Computed values

## orthorhombic NiHfGe (Pnma)
LDA results
remark: doubtful: it includes the strain energy of another functional's geometry
formation energy: -0.80 eV/atom

## CuSO3 (C2/m), neutral O vacancy (3-fold site), 30-atom cell
r2SCAN+D3(BJ) results
net spin moment of the cell: 0.000 μB
largest spin moment on one atom: 0.567 μB

## (110)-oriented tetragonal Pd$_{3}$Ta$_{2}$ surface (I4/mmm), 6.0 Å film
r²SCAN results
mean distance to the nearest neighbour: 2.700 Å
distance between the film's outermost nuclei: 4.037 Å
shortest distance between two atoms: 2.663 Å

## trigonal ZnBe$_{2}$BaB$_{2}$O$_{6}$F$_{2}$ (P$\bar{3}$), neutral vacancy on the F sublattice ($\mathrm{V_{F}}$), 42-atom cell
r²SCAN results
calculated widest gap near the Fermi level: 3.775 eV
calculated gap between filled and empty levels: 1.242 eV

## (001)-oriented monoclinic Sn$_{3}$InAg surface (C2/m), 17.4 Å film
HSE06 results
remark: doubtful: it includes the strain energy of another functional's geometry
surface energy: 0.53 J/m2

## tetragonal CuThPO (P4/nmm)
r2SCAN+D4 results
volume: 15.6 Å³/atom

## (001)-oriented monoclinic K$_{2}$TeBr$_{4}$I$_{2}$ surface (C2/m), 19.3 Å film
HISS results
calculated band gap: 2.85 eV

## Sr3Cu2Ga7 (C2/m)
HSE06 results
calculated band gap: 0.00 eV

## tetragonal Al$_{4}$RhEuSi$_{2}$ (P4/mmm), neutral vacancy on the Rh sublattice ($\mathrm{V_{Rh}}$), 32-atom cell, from the pure elements
HSE06 results
remark: doubtful: it includes the strain energy of another functional's geometry
formation energy: 4.74 eV

## Cd4S3Se (C2/m), (010) surface, 5.8 Å film
HSE06 results
work function: 5.11 eV

## hexagonal SnIrZr (P$\bar{6}$2c), substitutional In on the Sn site ($\mathrm{In_{Sn}}$), 1 in 12
HSE06 results
substitution energy: 0.40 eV

## Sb$_{2}$AsS$_{2}$, neutral vacancy on the As sublattice ($\mathrm{V_{As}}$) in a sheet, 30-atom cell
GAM results
calculated widest gap near the Fermi level: 0.595 eV
calculated gap between filled and empty levels: 0.000 eV

## (10$\bar{1}$0)-oriented hexagonal PtV$_{3}$Zr$_{2}$ surface (P6$_{3}$/mmc), 4.4 Å film
PBEsol results
work function: 3.42 eV

## Sr4LiHgPd8Sb6 (I-42m)
PBEsol results
calculated band gap: 0.00 eV

## orthorhombic In$_{4}$Zn$_{3}$AgBa$_{2}$ (C222), substitutional Al on the In site ($\mathrm{Al_{In}}$) (site 2 of 3), 1 in 12
r²SCAN results
substitution energy: 0.43 eV

## tetragonal TaSrNO$_{2}$ (I4cm)
B1WC results
calculated widest gap near the Fermi level: 2.649 eV
calculated gap between filled and empty levels: 2.649 eV
experiment: TaSrNO2 (I4/mcm): optical gap 2.1 eV (powder, diffuse reflectance onset)

## CuZrF6 (C2/m)
r2SCAN+rVV10 results
net magnetic moment: 0.12 μB/atom

## tetragonal hafnium germanate (P4/nbm)
MACE-MPA-0 (machine-learned potential) results
volume: 10.4 Å³/atom
experiment: HfGeO4 (I41/a): volume 10.34 Å³/atom (diffraction)

## La2ScPt3Si4 (P-4m2), neutral Pt interstitial, 30-atom cell
HSE06 results
density of states within about 0.4 eV of the Fermi level: 0.319 states/eV per atom

## trigonal SnPb$_{2}$S$_{2}$Te (P3m1), neutral S self-interstitial ($\mathrm{S_{i}}$), 36-atom cell, from the pure elements
rMS-RPBEl results
remark: doubtful: it includes the strain energy of another functional's geometry
formation energy: 1.03 eV

## HfIr3B4 (P63/m)
HSE06 results
density of states within about 0.4 eV of the Fermi level: 0.201 states/eV per atom

## (10$\bar{1}$0)-oriented hexagonal Zn$_{2}$Ni$_{6}$Ge surface (P$\bar{6}$2m), 17.6 Å film
r2SCAN+rVV10 results
density of states within about 0.2 eV of the Fermi level: 0.759 states/eV per atom

## Ta2VFe (Fm-3m), (110) surface, 8.7 Å film
MS0 results
remark: doubtful: it includes the strain energy of another functional's geometry
surface energy: 2.86 J/m2

## tetragonal BiZr (P4/nmm)
SG4 results
volume: 24.5 Å³/atom
experiment: BiZr (Cmcm): volume 24.80 Å³/atom (293 K, diffraction)

## monoclinic monocalcium aluminate (P2$_{1}$/m)
mBJ results
calculated band gap: 7.00 eV

## tetragonal Ti$_{2}$GeO$_{6}$ (P4$_{2}$/mnm)
TASK results
hole mass (harmonic mean over directions): 1.809 m_e

## monoclinic CoFe$_{3}$Mn (Cm)
PBEsol results
net magnetic moment: 1.91 μB/atom

## tetragonal In$_{5}$AgS$_{4}$Se$_{4}$ (P$\bar{4}$2m), substitutional Al on the In site ($\mathrm{Al_{In}}$) (next to 2 S and 2 Se), 1 in 10
MS1 results
remark: doubtful: it includes the strain energy of another functional's geometry
substitution energy: -1.15 eV

## hexagonal Cu$_{2}$Au$_{7}$ (P$\bar{6}$2m)
vdW-DF-cx results
density of states within about 0.2 eV of the Fermi level: 0.269 states/eV per atom

## monoclinic Zn$_{7}$S$_{6}$Te (Cm), neutral vacancy on the S sublattice ($\mathrm{V_{S}}$) (site 1 of 6), 42-atom cell
HSE06 results
mean outward shift of the defect site's first shell of neighbours: -0.203 Å
largest shift of a host atom: 0.524 Å

## orthorhombic Al$_{3}$Pt$_{5}$ (Pbam), substitutional Ni on the Pt site ($\mathrm{Ni_{Pt}}$) (next to 5 Al and 7 Pt), 1 in 20
PBEsol results
density of states within about 0.4 eV of the Fermi level: 0.302 states/eV per atom

## C14 Co$_{2}$Ta, substitutional Zn on the Co site ($\mathrm{Zn_{Co}}$) (site 1 of 2), 1 in 24
HISS results
remark: doubtful: the cells may be in different spin or electronic states, so their differences needn't come from the stated change
density of states within about 0.4 eV of the Fermi level: 0.342 states/eV per atom
spin polarisation near the Fermi level: 41.25 %
net spin moment of the cell: 47.21 μB
largest spin moment on one atom: 2.111 μB